According to PET-OMat-S (machine-learned potential), AlGa2Ge (P4/mmm) (remark: without LO-TO splitting) has a top zone-centre optical mode of 181 cm-1.
At the r2SCAN level, Rb2K2HgP2 (R-3m, no. 166) shows a frequency of the lowest Γ-point optical mode (negative values denote imaginary frequencies) of 40.99 cm-1, a Tr(κ_L)/3 at 300 K of 1.078 W m-1 K-1, a κ_ph(300 K) perpendicular to the c axis of 1.041 W m-1 K-1, a κ_ph ∥ c at 300 K of 1.152 W m-1 K-1 and a directionally averaged lattice thermal conductivity at 300 K without isotope scattering of 1.080 W m-1 K-1.
According to PBEsol, CaCuSb (P63/mmc) has an E_form of -0.68 eV/atom.
At the PBEsol level, LiYTe2 (P4/mmm) shows a frequency of the lowest Γ-point optical mode (negative values denote imaginary frequencies) of 29.54 cm-1.
At the r²SCAN+rVV10 level, RuCoAl (Cmcm, no. 63) shows an E_form of -0.24 eV/atom.
At the PBEsol level, NaAlSe2 (C2, no. 5) (+1.2% strain applied along the [010] axis) shows a low-frequency dielectric constant of 4.8.
At the SOGGA level, akimotoite (MgSiO3) (+3% strain applied along the [0001] axis) shows a mean atomic volume of 9.0 A^3/atom. In the lab, unstrained MgSiO3 (R-3) shows a volume of 8.75 Å³/atom (diffraction).
At the HSEsol level, TaNi2Ga (Fm-3m) shows a computed E_g of 0.00 eV.
At the PBEsol level, Mg3ZnO4 (Pmmm, no. 47) (at 4 gigapascals) (remark: without LO-TO splitting) shows a top zone-centre optical mode of 579 cm-1.
According to r2SCAN, Mg3ZnS3Te (R3m) (remark: doubtful) has a direction-averaged hole mass m_h (harmonic mean) of 0.579 m₀.
According to MACE-MPA-0 (machine-learned potential), Y2HfC3 (I4/mmm, no. 139) has an E_form of -0.29 eV/atom.
At the PBEsol level, HfRhPtIn (I-4m2, no. 119) shows a room-temperature resistivity of 28.1 uOhm cm.
At the PBEsol level, ZrAsP (P4/nmm) (remark: without LO-TO splitting) shows a top zone-centre optical mode of 326 cm-1.
At the GW (G₀W₀@HSE06) level, Sr2BiSbO6 (R-3, no. 148) (at 8 gigapascals) shows a computed minimum direct band gap of 4.914 eV.
At the HSE06 level, Cs2MoOBr5 (I4mm, no. 107) (+3% (001) biaxial strain, out-of-plane dimension fixed) (remark: without LO-TO splitting) shows a top zone-centre optical mode of 1025 cm-1.
At the PET-OMat-S (machine-learned potential) level, HfNiSi2 (Pmn21, no. 31) shows a B_0 of 146 GPa.
At the Stillinger-Weber (force field) level, Cd3Zn2Se2Te3 (Imm2) (-2% biaxial strain in the (010) plane) (remark: without LO-TO splitting) shows a top zone-centre optical mode of 311 cm-1.
According to r2SCAN, Eu4SSe2Te (Cmmm, no. 65) (remark: without LO-TO splitting) has a top zone-centre optical mode of 203 cm-1.
According to HSE06, LaAu2ZnGa2 (P-3m1, no. 164) has a computed E_g of 0.00 eV.
At the TASK level, Pb3Zn2S2Te3 (Cm) shows a direction-averaged hole mass m_h (harmonic mean) of 0.618 m₀.
According to LAK, GaAl3As3Sb (Amm2, no. 38) has a direction-averaged hole mass m_h (harmonic mean) of 0.234 m₀.
At the WC level, Sc2S2Se (Immm, no. 71) shows a direction-averaged hole mass m_h (harmonic mean) of 0.314 m₀.
At the HSE06 level, ZrTaFe2 (P4/mmm, no. 123) shows a computed E_g of 0.00 eV.
According to r²SCAN+SOC, In2Ga2AsSb3 (P-4m2, no. 115) has an E_form of -0.26 eV/atom.